GaIn$_2$PAs$_2$ (space group P3m1) was studied in optB88-vdW, where its formation enthalpy equals -0.24 eV/atom.
ScGe$_2$SbTe$_5$ (space group P3m1) (under biaxial strain of +1.5% in the (0001) plane) was studied in rev-vdW-DF2, where its volume per atom equals 29.7 Å3/atom.
Within r2SCAN meta-GGA, Zn2Cr2Ta2O9 (space group C2) is found to have a theoretical E$_g$ sampled on the k-grid (possibly larger than the full-zone gap, set to 0 when less than 0.1 eV) of 0.30 eV.
cubic TiO$_2$ (space group Fm$\bar{3}$m) was studied in MACE-MPA-0 (machine-learned potential), where its energy relative to anatase equals 275.4 meV/atom.
Fe2RhCo (space group Cmmm) was studied in PW91, where its density of electronic states g(E) within roughly 0.2 eV on either side of the Fermi level equals 0.931 states/eV per atom, its spin polarization around the Fermi energy equals -62.12 % and its largest local spin magnetic moment μ$_{spin}$ equals 2.930 μ_B.
VSnO4 (space group Cmmm) (+3.6% shear strain between [100] and [001]) was studied in PBE+U, where its largest local spin magnetic moment μ$_{spin}$ equals 1.032 μ_B.
α-SnO (space group P4/nmm) (under biaxial strain of +0.5% in the (001) plane) was studied in r2SCAN+rVV10, where its volume per atom equals 17.3 Å3/atom. As measured, unstrained SnO (P4/nmm) has a volume of 18.13 Å³/atom (296 K, diffraction).
Within DFT-LDA, SrCaRu2O6 (space group I-42m) is found to have a volume per atom of 11.3 Å3/atom.